Calculated properties

Ga8BiAs7 (F-43m) was studied in HSE06 hybrid DFT, where its mean atomic volume equals 24 Å3/atom.
YMoB4 (Pbam) was studied in r2SCAN+rVV10, where its mean atomic volume equals 11 Å3/atom. In experiments on it, the volume is 10.51 Å³/atom (diffraction).
CoAl31O48 (R3) was studied in r2SCAN meta-GGA, where its mean atomic volume equals 8 Å3/atom.
Hf7SiO16 (P1) was studied in r2SCAN+rVV10, where its mean atomic volume equals 11 Å3/atom.
Within r2SCANh, Rb2Zn5As4 (Cmcm) is found to have a mean atomic volume of 22 Å3/atom. In experiments on Rb2Zn5As4 (Cmcm), the volume is 22.12 Å³/atom (173 K, diffraction).
Pt3Si2 (Cmcm) was studied in r2SCAN meta-GGA, where its mean atomic volume equals 15 Å3/atom.
bcc Fe (Im-3m) was studied in r2SCAN meta-GGA, where its mean atomic volume equals 12 Å3/atom. Measurements on Fe (Im-3m) find a volume of 11.77 Å³/atom (300 K, diffraction).
Sr13Ir2 (P-1) was studied in r2SCAN meta-GGA, where its mean atomic volume equals 49 Å3/atom.
Within GGA-PBEsol, ω-WB2 is found to have a mean atomic volume of 9 Å3/atom. In experiments on it, the volume is 8.91 Å³/atom (diffraction).
InGaTe (R-3m) was studied in r2SCAN+rVV10, where its mean atomic volume equals 29 Å3/atom.
Within HSE06 hybrid DFT, Bi4O7 (P-1) is found to have a mean atomic volume of 16 Å3/atom. As measured, it has a volume of 15.47 Å³/atom (diffraction).
Within r2SCAN meta-GGA, Pd5TlAs (P4/mmm) is found to have a mean atomic volume of 17 Å3/atom.
Within r2SCAN meta-GGA, Zn3Ti2O7 (Cmc2_1) is found to have a mean atomic volume of 10 Å3/atom.
Within r2SCAN+rVV10, Gd2Rh2Pb (Cmmm) is found to have a mean atomic volume of 22 Å3/atom.
Within r2SCAN meta-GGA, YMnSn2 (Pbam) is found to have a mean atomic volume of 23 Å3/atom.
Sr4Ga3Ge (Pmm2) was studied in r2SCAN+rVV10, where its mean atomic volume equals 30 Å3/atom.
Within HSE06 hybrid DFT, ZnTe (F-43m) is found to have a mean atomic volume of 29 Å3/atom. Experiment gives it a volume of 28.22 Å³/atom (diffraction).
TaNi7 (P-6m2) was studied in r2SCAN meta-GGA, where its mean atomic volume equals 11 Å3/atom.
C6H6O8N4F4 (P2_1/c) was studied in r2SCAN+rVV10, where its mean atomic volume equals 10 Å3/atom. When it is measured, the volume is 10.50 Å³/atom (293 K, diffraction).
Within HSE06+D3, ordered In0.75Ga1.25O3 (Ia-3d) is found to have a mean atomic volume of 11 Å3/atom.
Cu2MgSnSe4 (Pmn2_1) was studied in r2SCAN meta-GGA, where its mean atomic volume equals 24 Å3/atom.
Within r2SCAN+rVV10, Ho2O2Se (P-3m1) is found to have a mean atomic volume of 17 Å3/atom. As measured, it has a volume of 16.98 Å³/atom (diffraction).
La4IrGa3 (Pmm2) was studied in r2SCAN+rVV10, where its mean atomic volume equals 26 Å3/atom.
Ba16Hf3Ti12SnO48 (I4mm) was studied in HSE06 hybrid DFT, where its mean atomic volume equals 13 Å3/atom.
Within r2SCAN+rVV10, Rb2SbBr5 (Pnma) is found to have a mean atomic volume of 36 Å3/atom.
Within r2SCAN+rVV10, CuGe2As3 (Cc) is found to have a mean atomic volume of 22 Å3/atom.
CsGaP (C2/m) was studied in r2SCAN+rVV10, where its mean atomic volume equals 35 Å3/atom.
Mn3Fe3Ge2 (P-6m2) was studied in r2SCAN meta-GGA, where its mean atomic volume equals 13 Å3/atom.
CaHf3N4 (R-3m) was studied in r2SCAN meta-GGA, where its mean atomic volume equals 12 Å3/atom.
Zr4RuTe4 (I4/m) was studied in r2SCAN meta-GGA, where its mean atomic volume equals 25 Å3/atom.
Within r2SCAN meta-GGA, Ti6NbRh5 (Immm) is found to have a mean atomic volume of 15 Å3/atom.
CrV2O5 (C2/c) was studied in r2SCAN meta-GGA, where its mean atomic volume equals 10 Å3/atom.